Compound  Symmetry  System  Theory  Remark  Result  observed
triclinic Cd2MgPbTeSSe2  P1  -  r2SCAN  -  ΔHf -0.80 eV/atom  -
triclinic LuLa3S4TeSe  P1  -  PBEsol  -  V/N 31.5 Å³/atom  -
α-V2O5  Pmmn  -1.5% biaxial strain in the (100) plane  r2SCAN+rVV10  -  total energy per atom referenced to zero strain 2.523 meV per atom; half-trace of the in-plane stress tensor (compression negative) -2.261 GPa  -
SrMg2H6  P-31m  -  LDA  -  modulus of rigidity (Hill average) 21.52 GPa; E_VRH 54.84 GPa; elastic constant C11 79.52 GPa; elastic constant C12 27.70 GPa; elastic constant C13 24.61 GPa  -
Mn2PtGe  P4/mmm  -  WC  doubtful: the result may owe much to the strain of another method's geometry  net magnetization 1.54 μ_B/atom  -
cubic distrontium germanide (Sr2Ge)  Fm-3m  -  r2SCAN  -  V/N 37.3 Å³/atom  Sr2Ge (Pnma): volume 33.67 Å³/atom (diffraction)
wurtzite MgSe  P63mc  -  r2SCAN  -  orientation-averaged phonon thermal conductivity at 300 K 25.09 W m-1 K-1; lattice thermal conductivity κ⊥ (normal to c) at 300 K 23.98 W m-1 K-1; κph ∥ c at 300 K 27.32 W m-1 K-1; Tr(κL)/3 at 300 K with zero isotopic mass variance 27.78 W m-1 K-1  -
hexagonal ZnSc3C  P63/m  -  PBEsol  without LO-TO splitting  highest-frequency Γ mode without LO–TO splitting 679 1/cm  -
monoclinic SnIn4O8  C2/m  -  r2SCAN  -  static dielectric constant κ 10.3  -
R-Nb2O5  C2/m  +1.8% shear strain between [010] and [001]  B1WC  -  theoretical VBM–CBM gap 3.60 eV  unstrained Nb2O5 (amorphous): band gap 3.4 eV
orthorhombic RuTi3  Cmcm  -  r2SCAN  -  room-temperature resistivity 36.4 uOhm cm  -
monoclinic yttrium niobate (YNbO4)  C2/m  -  r2SCAN  -  V/N 15.3 Å³/atom  YNbO4 (C2/c): volume 12.22 Å³/atom (diffraction)
Cd3ZnSe3Te  Pm  -1.6% biaxial strain in the (010) plane  LDA  -  theoretical direct band gap 0.447 eV  -
cubic Zn4S3O  P-43m  -  PET-OMAD-S (machine-learned potential)  -  orientation-averaged phonon thermal conductivity at 300 K 22.97 W m-1 K-1; Tr(κL)/3 at 300 K with zero isotopic mass variance 24.25 W m-1 K-1  -
trigonal VZrBr6  P-31m  at 1.5 gigapascals  r2SCAN+D3(BJ)  -  net magnetization 0.00 μ_B/atom  -
orthorhombic Al3TaTi2  Cmmm  -  PET-OMAD-S (machine-learned potential)  -  modulus of rigidity (Hill average) 70.66 GPa; E_VRH 177.0 GPa; Poisson's ratio νH in the Hill approximation 0.253; polycrystalline P-wave velocity 5.854 km/s; S-wave velocity of the polycrystalline material 3.369 km/s; Debye temperature from elastic constants 443.0 K  -
ZnGaAl  F-43m  -  PBEsol  -  elastic constant C44 24.49 GPa; intraband plasma frequency ωp (isotropic average) 8.035 eV; product of resistivity and electron mean free path, averaged over directions 9.459 10⁻¹⁶ Ω m²; Poisson's ratio νH in the Hill approximation 0.379; polycrystalline P-wave velocity 4.292 km/s; S-wave velocity of the polycrystalline material 1.898 km/s  -
monoclinic SnPb3Se3S  Cm  -  r2SCAN  -  S–neighbour distance averaged over the 6 closest atoms 2.999 Å; Se–neighbour distance averaged over the 6 closest atoms 3.073 Å  -
trigonal Ta2TiCN2  P-3m1  -  PBEsol  without LO-TO splitting  highest-frequency Γ mode without LO–TO splitting 684 1/cm  -
NiSi2  Pnnm  on the lattice of PtSi2  HSE06  without LO-TO splitting  highest-frequency Γ mode without LO–TO splitting 357 1/cm  -
trigonal ZnHg2Pb3S6  P3m1  -  r2SCAN  without LO-TO splitting  highest-frequency Γ mode without LO–TO splitting 304 1/cm  -
trigonal ordered Sr0.5Ca0.5CuAs  P-3m1  -  r2SCAN  -  ΔHf -0.95 eV/atom  -
trigonal In2CaSi2  P-3m1  -  HSE06  -  theoretical VBM–CBM gap 0.00 eV  -
orthorhombic NiIr2  Immm  -  PET-OMAD-S (machine-learned potential)  without LO-TO splitting  highest-frequency Γ mode without LO–TO splitting 224 1/cm  -